Within TASK, GaAl3N4 (space group P-4m2, tetragonal) ((110) biaxial strain, ε = -1.2%) is found to have an electron band mass of 0.36 m₀.

Within DFT (PBEsol), marcasite-type OsP2 (space group Pnnm) (-2% uniaxial strain along [100]) (remark: doubtful) is found to have an average high-frequency dielectric constant of 18.06 and a n∞ (orientational average) of 4.250.

Within DFT (PBEsol), Mn4NiZn5 (space group Cmmm) (+3% biaxial strain in the (001) plane) (remark: doubtful) is found to have an E_strained − E_unstrained of 2.368 meV atom⁻¹.

TaCo2Ag (space group P4/mmm) was studied in LDA (VWN), where its calculated electronic band gap equals 0.00 eV.

Within DFT (PBE), rhombohedral Sb (2 GPa) (remark: doubtful) is found to have a density of states within about 0.2 eV of the Fermi energy of 0.082 states/eV per atom.

Within DFT (PBE), ZrGeO4 (space group I4_1/a, tetragonal) is found to have a calculated lowest direct bandgap of 3.949 eV.

PdNiSi2 (space group P21/m) was studied in DFT (LDA), where its density of states within about 0.2 eV of the Fermi energy equals 0.328 states/eV per atom.

Within DFT (PBEsol), VMnNi6 (space group Pmm2, orthorhombic) (+3% shear, axes [010] and [100]) is found to have a net magnetic moment μ of 0.44 μ_B/atom.

In2AlP2Sb (space group I4mm) was studied in PET-OMat-S (machine-learned potential), where its V/N equals 23.7 Å³/atom.

Within MACE-MPA-0 (machine-learned potential), CuAl3 (space group Pm-3m) is found to have a Hill shear modulus of 22.27 GPa, a Young's modulus (Voigt–Reuss–Hill average) of 61.76 GPa, an energy per atom referenced to the Cmmm structure of 2.16 meV atom⁻¹, an isotropic Poisson ratio (VRH) of 0.387, a longitudinal sound speed in the polycrystalline material of 5.489 km/s and a transverse sound velocity vt of the polycrystalline aggregate of 2.359 km/s.

AgTaP2 (space group R-3m) was studied in DFT (PBEsol), where its density equals 8.817 g/cm3, its mean nearest-neighbour (NN) spacing equals 2.584 Å, its length of lattice vector a equals 3.141 Å, its unit-cell edge length c equals 23.19 Å and its mean P-site bond distance (CN = 3) equals 2.515 Å.

SnCd3Zn2O6 (space group P3m1, trigonal) was studied in MACE-MPA-0 (machine-learned potential), where its V/N equals 15.6 Å³/atom.

Within SevenNet-0 (machine-learned potential), rock salt InN (space group Fm-3m, cubic) (6 GPa) is found to have a V/N of 12.6 Å³/atom. In the lab, InN (P63mc) at ambient pressure shows a volume of 15.39 Å³/atom (diffraction).

Within optB88-vdW, WMo3Se6Te2 (space group P3m1, trigonal) is found to have a mh* (harmonic average over directions) of 1.219 m₀.

beta-NiAs2 ((001) biaxial strain, ε = -1.6%) was studied in PET-MAD-S 1.6 (machine-learned potential), where its E_strained − E_unstrained equals 5.632 meV atom⁻¹ and its mean biaxial stress (tension positive) equals -3.545 GPa.

Within DFT (LDA), Rb4NCl (space group C2/m, monoclinic) ((001) biaxial strain, ε = -3.6%) (remark: doubtful: it relaxed to a cell whose proportions differ from the given one's by over 8%) is found to have an E_strained − E_unstrained of 3.842 meV atom⁻¹ and a mean biaxial stress (tension positive) of -0.457 GPa.

Co2Cu2AlGaAs2 (space group Pm, monoclinic) ((100) biaxial strain, ε = +1.2%) was studied in DFT (PBE), where its V/N equals 14.3 Å³/atom.

GeSnO4 (space group P2_1, monoclinic) was studied in DFT (PBE), where its V/N equals 17.2 Å³/atom.

zinc blende ZnS (1.5 GPa) was studied in DFT (PBE), where its average high-frequency dielectric constant equals 5.981, its n∞ (orientational average) equals 2.446 and its birefringence n∥ − n⊥ relative to the optic axis equals 0.000. As measured, ZnS (F-43m) at ambient pressure has an electronic permittivity of 5.13 and a refractive index of 2.34 (at 671 nm). As measured, ZnS (wurtzite, P63mc) at ambient pressure has a size of the birefringence of 0.004 (single crystal, at 1400 nm).

MgMn2Se3 (space group Cmcm, orthorhombic) ((001) biaxial strain, ε = +1.5%) was studied in PET-OMat-S (machine-learned potential), where its V/N equals 21.0 Å³/atom.

Ni2In (space group P63/mmc) (on the lattice of Cu2In) was studied in vdW-DF, where its density of states within about 0.2 eV of the Fermi energy equals 0.798 states/eV per atom and its largest single-site spin moment (m_max) equals 0.000 μ_B.

CuAu-ordered Ga2SbAs (space group P-4m2) (+3.38% shear strain between [110] and [001]) was studied in DFT (PBE) (remark: without LO-TO splitting), where its highest phonon wavenumber at q = 0 (without LO–TO splitting) equals 229 cm-1.

rock salt CdTe was studied in DFT (PBEsol), where its density of states within about 0.2 eV of the Fermi energy equals 0.434 states/eV per atom and its average Fermi velocity equals 5.923 10⁵ m/s.

Within MACE-MPA-0 (machine-learned potential), GeSnSe4 (space group Imma, orthorhombic) is found to have a minimum optical phonon frequency ω_min at the Γ point (imaginary modes negative) of 47.24 cm-1.

W3Mo2N5 (space group P-6m2, hexagonal) was studied in DFT (LDA) (remark: doubtful: it includes the strain energy of another functional's geometry), where its formation energy per atom equals -0.85 eV per atom.

Within r²SCAN+rVV10, GaS (space group P6_3mc, hexagonal) (+2.25% shear, axes [1-100] and [11-20]) is found to have an electron band mass of 0.48 m₀.

Sc3Zn2InO8 (space group Cm) (+1.5% biaxial strain in the (010) plane) was studied in DFT (PBE), where its electron band mass equals 0.32 m₀.

An atomically thin sheet of PbZnTe2 was studied in DFT (PBE) (remark: doubtful), where its ionisation energy equals 5.46 eV.

Within DFT (PBE), tetragonal SrZrO3 (uniaxial [001] strain of +1.6%) is found to have a V/N of 14.3 Å³/atom. Measurements on unstrained SrZrO3 (Pnma) find a volume of 13.79 Å³/atom (diffraction).

CdIn4As4S (space group R3m) (+1.5% biaxial strain in the (10-10) plane, other dimensions held) was studied in DFT (PBEsol), where its E_strained − E_unstrained equals 4.624 meV atom⁻¹ and its mean biaxial stress (tension positive) equals 1.821 GPa.

Within bond-order (force field), Cd3SeTe2 (space group P3m1, trigonal) is found to have a V/N of 31.7 Å³/atom.

Within MACE-MPA-0 (machine-learned potential), Li2FeO2 (space group P-3m1, trigonal) is found to have a C11 of 178.5 GPa, a C12 of 126.0 GPa, a C13 of 84.77 GPa, a C33 of 191.3 GPa and a C44 of 30.42 GPa.